r2SCAN gives ordered Ta$_{0.5}$Nb$_{0.5}$P in P4/mmm a volume of 16 Å^3/atom.

PET-MAD-S 1.6 (machine-learned potential) gives GaSrGeH in P3m1 (+3% biaxial strain in the (0001) plane, other dimensions held) a strain energy of 14.66 meV/atom and an average in-plane normal stress (+ tensile, − compressive) of 3.826 GPa.

r2SCAN predicts that rock-salt NbC in Fm-3m (at 6 GPa) has a calculated band gap of 0.0 eV. When NbC (Fm-3m) at ambient pressure is measured, the band gap is 0 eV (a metal, no gap).

PET-MAD-S 1.6 (machine-learned potential) predicts that Ta$_2$MoN$_3$ (tantalum molybdenum nitride) in P$\bar{6}$m2 (remark: without LO-TO splitting) has a highest phonon wavenumber at q = 0 (without LO–TO splitting) of 783 cm^-1.

PBEsol predicts that KZnSb in P-6m2 has a m$_e$* of 0.05 m_e.

vdW-DF2 gives intermetallic SrPd in Cmcm an E$_{form}$ of -0.9 eV per atom.

LAK predicts that InGaAlN$_3$ (indium gallium aluminum nitride) in P3m1 (-2.4% biaxial strain in the (0001) plane, other dimensions held) has a strain energy of 19.54 meV/atom and an average in-plane normal stress (+ tensile, − compressive) of -10.45 GPa.

PET-OMat-S (machine-learned potential) gives AlB2-type ZrB$_2$ (-2.4% biaxial strain in the (11-20) plane, other dimensions held) (remark: without LO-TO splitting) a highest phonon wavenumber at q = 0 (without LO–TO splitting) of 821 cm^-1.

PBEsol gives SnPbSSe in R3m an isotropic shear modulus μ (Hill approximation) of 32.11 GPa, an aggregate Young's modulus Y (VRH) of 81.12 GPa, a C$_{11}$ of 97.75 GPa, a C$_{12}$ of 29.33 GPa, a C$_{13}$ of 44.41 GPa and a C$_{33}$ of 82.30 GPa.

PET-OMAD-S (machine-learned potential) gives InBNP in P3m1 (remark: without LO-TO splitting) a highest phonon wavenumber at q = 0 (without LO–TO splitting) of 898 cm^-1.

SevenNet-0 (machine-learned potential) gives rock-salt ScS in Fm$\bar{3}$m a volume of 18 Å^3/atom. In experiments on it, the volume is 17.23 Å³/atom (diffraction).

PET-OMAD-S (machine-learned potential) predicts that ScInN2 in P4/mmm (+5.4% shear strain between [001] and [110]) has a strain energy of 13.22 meV/atom and a shear component of the stress tensor of 6.603 GPa.

PBEsol predicts that TiNbCN in P3m1 (remark: without LO-TO splitting) has a highest phonon wavenumber at q = 0 (without LO–TO splitting) of 619 cm^-1.

AM05 predicts that vacancy-ordered double perovskite SnCs$_2$Cl$_6$ (+0.5% biaxial strain in the (001) plane) has a m$_e$* of 0.68 m_e.

PET-OMat-S (machine-learned potential) gives TiWVC (titanium tungsten vanadium carbide) in P6$_3$mc an E$_{form}$ of -0.2 eV per atom.

r2SCAN predicts that TiAl3-type Ga$_3$Ta (on the lattice of TaAl3) (remark: doubtful) has an average v$_F$ of 3.795 10⁵ m/s, an intraband plasma frequency ω$_p$ (isotropic average) of 2.339 eV, an in-plane Drude plasma frequency of 2.391 eV and a product of resistivity and electron mean free path in the ab plane of 52.26 10⁻¹⁶ Ω m².